DFT results

* Rh6CoCuGa8 (space group I4/mmm, #139): r2SCAN density 10.10 g/cm³, mean distance to the nearest neighbour 2.568 Å, lattice constant a 4.220 Å, lattice constant c 23.95 Å, mean distance from Co to its 8 nearest neighbours 2.539 Å, mean distance from Cu to its 8 nearest neighbours 2.539 Å
* Ge3SSe5 (space group P31m, #157): r2SCAN+D3(BJ) density 5.328 g/cm³, mean distance to the nearest neighbour 2.492 Å, lattice constant a 6.172 Å, mean distance from Ge to its 6 nearest neighbours 2.529 Å
* InN (space group P4_2/mnm, #136): r2SCAN density 6.540 g/cm³, mean distance to the nearest neighbour 2.135 Å, lattice constant a 6.069 Å, lattice constant c 3.552 Å, mean distance from In to its 4 nearest neighbours 2.166 Å [experiment: InN (wurtzite, P63mc): density = 6.916 g/cm³ (X-ray density)]
* Cs2GeBr5I (space group I4mm): r2SCAN density 4.317 g/cm³, mean distance to the nearest neighbour 2.835 Å, lattice constant a 7.863 Å, lattice constant c 10.76 Å, mean distance from Br to its nearest neighbour 2.510 Å
* BeCuSeTe (space group Cc, #9): r2SCAN density 5.479 g/cm³, mean distance to the nearest neighbour 2.322 Å, lattice constant a 7.887 Å, lattice constant b 7.890 Å, lattice constant c 6.600 Å, β of the conventional cell 124.5 °
* Nb2CrW2 (space group C2/m, #12): r2SCAN density 12.65 g/cm³, mean distance to the nearest neighbour 2.669 Å, lattice constant a 13.17 Å, lattice constant b 4.455 Å, lattice constant c 5.472 Å, β of the conventional cell 98.20 °
* Mg4HfZr3Ni8 (space group I4/mmm, #139): r2SCAN density 7.069 g/cm³, mean distance to the nearest neighbour 2.676 Å, lattice constant a 8.866 Å, lattice constant c 6.090 Å, mean distance from Zr to its 14 nearest neighbours 2.871 Å, mean distance from Hf to its 14 nearest neighbours 2.856 Å
* CdPtGe (space group Pnma, #62): r2SCAN density 11.74 g/cm³, mean distance to the nearest neighbour 2.661 Å, lattice constant a 6.773 Å, lattice constant b 3.876 Å, lattice constant c 8.190 Å, mean distance from Ge to its 4 nearest neighbours 2.577 Å
* K2NaUCl6 (space group Fm-3m, #225): PBEsol density 2.959 g/cm³, mean distance to the nearest neighbour 2.903 Å, lattice constant a 10.74 Å, mean distance from K to its 12 nearest neighbours 3.797 Å
* MnFe3Co2Ni4 (space group Pmm2, #25): PBEsol (remark: doubtful) density 9.031 g/cm³, mean distance to the nearest neighbour 2.426 Å, lattice constant a 2.443 Å, lattice constant b 3.533 Å, lattice constant c 12.25 Å, mean distance from Fe to its 12 nearest neighbours 2.469 Å
* Zn7S3TeSe3 (space group Cm): r2SCAN density 4.937 g/cm³, mean distance to the nearest neighbour 2.396 Å, lattice constant a 28.42 Å, lattice constant b 3.970 Å, lattice constant c 5.583 Å, β of the conventional cell 101.3 °
* Ag3Sc2AlO6 (space group C2/m): r2SCAN density 5.780 g/cm³, mean distance to the nearest neighbour 2.000 Å, lattice constant a 5.374 Å, lattice constant b 9.311 Å, lattice constant c 6.418 Å, β of the conventional cell 106.3 °
* NiRhAgCu3 (space group I4/mmm, #139): r2SCAN density 9.976 g/cm³, mean distance to the nearest neighbour 2.562 Å, lattice constant a 3.768 Å, lattice constant c 21.57 Å, mean distance from Rh to its 12 nearest neighbours 2.583 Å, mean distance from Ni to its 12 nearest neighbours 2.583 Å
* Cs2P3 (space group Fmmm, #69): HSE06 density 3.253 g/cm³, mean distance to the nearest neighbour 2.750 Å, lattice constant a 9.521 Å, lattice constant b 10.09 Å, lattice constant c 15.25 Å, mean distance from P to its 2 nearest neighbours 2.142 Å [experiment: a = 9.438, b = 9.972, c = 14.999 Å (diffraction, on the paper's own axes)]
* Mg2Zn4S5Te (space group Cm, #8): r2SCAN density 3.765 g/cm³, mean distance to the nearest neighbour 2.386 Å, lattice constant a 20.59 Å, lattice constant b 3.972 Å, lattice constant c 6.837 Å, β of the conventional cell 109.4 °
* VCd3Ga3 (space group R-3m, #166): r2SCAN density 7.555 g/cm³, mean distance to the nearest neighbour 2.762 Å, lattice constant a 5.524 Å, lattice constant c 14.91 Å, mean distance from Cd to its 10 nearest neighbours 2.876 Å
* Ir4P5N3 (space group P1): HSE06 density 10.49 g/cm³, mean distance to the nearest neighbour 1.932 Å, lattice constant a 5.357 Å, lattice constant b 5.492 Å, lattice constant c 5.517 Å, mean distance from N to its nearest neighbour 1.696 Å
* Ba2BiSbO6 (space group C2/m): r2SCAN density 7.405 g/cm³, mean distance to the nearest neighbour 2.180 Å, lattice constant a 10.47 Å, lattice constant b 6.042 Å, lattice constant c 6.096 Å, β of the conventional cell 125.3 °
* ZrTiSe6 (space group P-1, #2): HSE06+D3 density 5.545 g/cm³, mean distance to the nearest neighbour 2.471 Å, lattice constant a 6.445 Å, lattice constant b 6.476 Å, lattice constant c 10.19 Å, mean distance from Zr to its 8 nearest neighbours 2.755 Å
* Zn2STe (space group I-42d): PBEsol density 5.193 g/cm³, mean distance to the nearest neighbour 2.411 Å, lattice constant a 5.715 Å, lattice constant c 11.37 Å, mean distance from S to its 4 nearest neighbours 2.343 Å
* Cs4Pb4I3Cl9 (space group Pm, #6): r2SCAN density 4.574 g/cm³, mean distance to the nearest neighbour 3.030 Å, lattice constant a 9.564 Å, lattice constant b 4.549 Å, lattice constant c 17.20 Å, β of the conventional cell 91.71 °
* La2Ce4CoSn2 (space group Amm2, #38): PBEsol density 8.008 g/cm³, mean distance to the nearest neighbour 2.987 Å, lattice constant a 3.566 Å, lattice constant b 15.19 Å, lattice constant c 8.687 Å, mean distance from La to its 2 nearest neighbours 2.916 Å
* Fe5Co3NiPd (space group Cm): r2SCAN density 8.642 g/cm³, mean distance to the nearest neighbour 2.439 Å, lattice constant a 12.20 Å, lattice constant b 4.058 Å, lattice constant c 5.010 Å, β of the conventional cell 105.7 °
* Hf3TaSb4 (space group R3, #146): r2SCAN density 11.65 g/cm³, mean distance to the nearest neighbour 2.877 Å, lattice constant a 7.896 Å, lattice constant c 9.533 Å, mean distance from Hf to its 13 nearest neighbours 3.182 Å, mean distance from Ta to its 13 nearest neighbours 3.174 Å